Q: What does LDA give for MnSe (F-43m) (spins alternating (001) planes) (remark: doubtful)?
A: The calculated electronic band gap is 0.49 eV.
Measurements on MnSe (F-43m) find a band gap of 3.4 eV (film).

Task: estimate the HSE06@PBE result for orthorhombic tridymite (SiO2) (C2221, #20).
Answer: calculated electronic band gap 7.26 eV
Measurements on SiO2 (amorphous) find a band gap of 8.8 eV (photoconductivity threshold taken as the gap).

Q: What does PW91 give for ordered Cd0.5Hg0.5Te (P3m1, #156) (at a pressure of 4 GPa)?
A: The calculated electronic band gap is 0.19 eV.

Task: estimate the AM05 result for GaAl5As6 (Cm, #8) (ε_[100] = -2%, uniaxial).
Answer: calculated electronic band gap 1.03 eV

Task: estimate the PBE0 result for ordered Ge0.75Si0.25 (P3m1, #156) ((0001) in-plane biaxial strain of +1.2%).
Answer: calculated electronic band gap 1.08 eV

Task: estimate the GW (G0W0 from PBE) result for ScInTe3 (P3m1, #156).
Answer: calculated electronic band gap 1.02 eV

Q: What does PBEsol give for Ta2NbAl9 (C2/m, #12)?
A: The calculated electronic band gap is 0.00 eV.

Q: What does HSE06 give for ordered ZnIn0.5Al1.5O4 (R-3m, #166)?
A: The calculated electronic band gap is 4.55 eV.

Q: What does PBEsol give for B2 PdLi?
A: The calculated electronic band gap is 0.00 eV.

Q: What does HSE06@PBE give for ordered Ca0.5Ba0.5O2 (P21/c, #14)?
A: The calculated electronic band gap is 5.03 eV.

Task: estimate the PBEsol result for PdNi (Pm-3m).
Answer: calculated electronic band gap 0.00 eV

Q: What does revTPSS give for Li3Fe3PdO8 (R-3m, #166) ((0001) in-plane biaxial strain of -0.8%)?
A: The calculated electronic band gap is 0.00 eV.

Task: estimate the r2SCAN result for TaCuBr2F (Pmmm, #47) (remark: doubtful: the cells may be in different spin or electronic states, so their differences needn't come from the stated change).
Answer: calculated electronic band gap 0.00 eV

Q: What does r2SCAN give for ordered Cd0.8Hg0.2Se0.4Te0.6 (Imm2, #44) ((100) in-plane biaxial strain of +0.5%)?
A: The calculated electronic band gap is 0.50 eV.

Q: What does PBEsol give for KBiO2 (R-3m)?
A: The calculated electronic band gap is 0.86 eV.

Task: estimate the r2SCAN result for ordered Hf0.25Zr0.75O2 (C222, #21) ((100) in-plane biaxial strain of -1.5%).
Answer: calculated electronic band gap 4.58 eV